Calculated properties

## gallium mononitride
PBE results
net moment: 0.0 μB per atom

## LiBaSi2BO7 (space group C2)
r2SCAN results
net moment: 0.0 μB per atom

## NbBO4 (space group I41/a)
r2SCAN+rVV10 results
net moment: 0.0 μB per atom

## Hf2Zr2Cu3 (space group P6/mmm)
r2SCAN results
net moment: 0.0 μB per atom

## Ni2GaSi3 (space group R3m)
r2SCAN results
net moment: 0.0 μB per atom

## CsAg2AuTe2 (space group C2/m)
r2SCAN results
net moment: 0.0 μB per atom

## CdCrO3(SO4) (space group P-1)
r2SCAN results
net moment: 0.0 μB per atom

## IrCu3H6 (space group R-3m)
r2SCAN results
net moment: 0.0 μB per atom

## Y3Co2Ge3 (space group Cmcm)
r2SCAN results
net moment: 0.0 μB per atom

## SmMo2Al4 (space group I4/mmm)
r2SCAN results
remark: 4f moments left out
net moment: 0.0 μB per atom

## Sc2Mg3Ni2 (space group Cmmm)
r2SCAN results
net moment: 0.0 μB per atom

## NaAcTeF2 (space group R-3m)
HSE06 results
net moment: 0.0 μB per atom

## ordered Hf0.7Ti0.3O2 (space group P2/c)
HSE06 results
net moment: 0.0 μB per atom

## KMn4Sb2As (space group P4/mmm)
PBE results
net moment: 0.0 μB per atom

## MoSeI (space group F-43m)
r2SCAN results
net moment: 0.0 μB per atom

## niobium oxydiiodide (space group C2)
HSE06+D3 results
net moment: 0.0 μB per atom

## CsMoTc2As3 (space group P21/m)
r2SCAN+rVV10 results
net moment: 0.0 μB per atom

## UPSe (space group P4/nmm)
r2SCAN results
remark: the magnetic order is undecided
net moment: 0.8 μB per atom
experiment: UPSe (I4/mmm): saturation moment per atom = 0.3433 μB (5 K, spontaneous moment from easy-axis magnetisation)

## Li4Ir3SnC (space group P3)
r2SCAN results
net moment: 0.0 μB per atom

## cotunnite-type strontium dichloride
PBE results
net moment: 0.0 μB per atom

## Ac3Au3Sb4 (space group I-43d)
r2SCAN results
net moment: 0.0 μB per atom

## Cr7Mo2N10 (space group P2/m)
r2SCAN results
net moment: 0.0 μB per atom

## RhIrBe2 (space group I4/mmm)
r2SCAN results
net moment: 0.0 μB per atom

## Mn4CrS5 (space group I-4)
r2SCAN+rVV10 results
net moment: 0.0 μB per atom

## Mn2CrHf2N5 (space group P21/m)
r2SCAN+rVV10 results
net moment: 0.0 μB per atom

## CaMn2N2 (space group Imm2)
r2SCAN results
net moment: 0.0 μB per atom

## Na2CuN (space group C2/c)
HSE06 results
net moment: 0.0 μB per atom

## YRe2 (space group P63/mmc)
r2SCAN results
net moment: 0.0 μB per atom

## Ba8Sr4Au3 (space group P-3m1)
r2SCAN results
net moment: 0.1 μB per atom

## Ir3TeBr7 (space group Cm)
r2SCAN+rVV10 results
net moment: 0.0 μB per atom

## TmPtIn (space group P-62m)
PBE results
remark: 4f moments left out
net moment: 0.0 μB per atom

## ordered Sn0.5Ge0.5Te (space group Cm)
r2SCAN+rVV10 results
net moment: 0.0 μB per atom